Simulation summary

We ran a learned potential, on a structure that the potential relaxed and DFT didn't on rhombohedral VGa$_{3}$O$_{12}$H$_{12}$ (space group No. 146) and found that its volume by a learned potential, on a structure that it relaxed and DFT didn't is 7.40 Å³ per atom, its formation energy by a learned potential, on a structure that it relaxed and DFT didn't is -1.542 eV per atom and its energy above rivals by a learned potential, on a structure that it relaxed and DFT didn't is 34 meV per atom. We ran r2SCAN+rVV10 on tetragonal LaTeBr (space group No. 129) and found that its density is 6.29 g/cm³, its energy above competing phases is 27 meV/atom and its cohesive energy is 4.79 eV/atom. We ran r2SCAN+rVV10 on orthorhombic SnMnN$_{2}$ (space group No. 33) and found that its magnetic moment is 0.0 μB per atom. We ran r2SCAN+rVV10 on cubic RhMn (space group No. 221) and found that its formation energy is -0.4 eV per atom. We ran r²SCAN on monoclinic AlMgLiH$_{6}$ (space group No. 4) and found that its formation energy is -0.2 eV per atom. Experimentally, AlMgLiH6 (P321) has a formation enthalpy of -186.4 kJ/mol, or -0.2147 eV/atom. We ran HSE06 on rhombohedral KNaB$_{2}$F$_{8}$ (space group No. 155) and found that its volume is 14 Å³ per atom. When hexagonal Ti$_{2}$CSe (space group No. 194) is calculated with PBE, the bulk modulus is 162 GPa. We ran r²SCAN on double perovskite RuYSr$_{2}$O$_{6}$ and found that its largest atomic moment is 1.60 μB, its magnetisation is 0.00 T and its lead of parallel spins over the best other order is -36 meV per magnetic atom. Experiment gives it an ordered moment of 1.96 μB (powder, for Ru, neutron diffraction). When hexagonal SnAuLa (space group No. 187) is calculated with r²SCAN, the shear modulus is 21 GPa and the Young's modulus is 56 GPa. When K3AcBr6 (space group R-3) is calculated with r2SCAN0, the magnetic moment is 0.0 μB per atom. We ran r²SCAN on orthorhombic SnAu$_{3}$ (space group No. 59) and found that its density is 15.38 g/cm³, its energy above competing phases is 55 meV/atom, its cohesive energy is 3.39 eV/atom and its states at Fermi level is 0.25 per eV per atom. We ran r2SCAN+U on Cs2CoO3 (space group Cmce) and found that its formation energy is -1.4 eV per atom. When cubic Cd$_{2}$Sr (space group No. 227) is calculated with r²SCAN, the density is 6.24 g/cm³, the energy above competing phases is 45 meV/atom, the cohesive energy is 1.65 eV/atom and the states at Fermi level is 0.59 per eV per atom. We ran r2SCAN+rVV10 on monoclinic Fe$_{2}$O$_{2}$BrF (space group No. 11) and found that its magnetic moment is 0.0 μB per atom. When orthorhombic SnRb$_{2}$O$_{2}$ (space group No. 19) is calculated with HSE06, the calculated band gap is 3.1 eV. We ran a study of an altermagnet's splitting in HSE06 (with r2SCAN+U's k-mesh correction) on Ba2NbMoO6 (space group P42/mmc) (remark: from a coarse k-mesh) and found that its mean altermagnetic splitting in HSE06 is 0.062 eV. When Y(OH)F2·H2O (space group Pnma) is calculated with DD-r2SCANH with spin-orbit coupling, the calculated band gap is 10.5 eV. We ran r²SCAN on CuMo2Cl7 (space group P-1) and found that its volume is 23 Å³ per atom. When tetragonal KOH·2H$_{2}$O (space group No. 99) is calculated with PBEsol, the share of the other modes' expansion at 300 K that stiffening modes cancel, by PBEsol is 4 %. We ran r²SCAN on hexagonal AgTmSi (space group No. 189) and found that its density is 8.80 g/cm³, its energy above competing phases is -41 meV/atom and its states at Fermi level is 0.13 per eV per atom. We ran r2SCAN+rVV10 on rhombohedral Cr$_{2}$S$_{3}$ (space group No. 148) and found that its density is 3.93 g/cm³, its energy above competing phases is -55 meV/atom and its cohesive energy is 4.40 eV/atom. When it is measured, the density is 3.77 g/cm³ (rhombohedral). When Cr2S3 (phase not stated) is measured, the cohesive energy is 4.05 eV per atom (heats of formation). We ran r²SCAN on cubic CrCoKF$_{6}$ (space group No. 216) and found that its volume is 14 Å³ per atom. When ThRe2Si2 (space group I4/mmm) is calculated with r²SCAN, the formation energy is -0.5 eV per atom. We ran r²SCAN on orthorhombic Ta$_{4}$O$_{5}$ (space group No. 65) and found that its calculated band gap is 0.0 eV.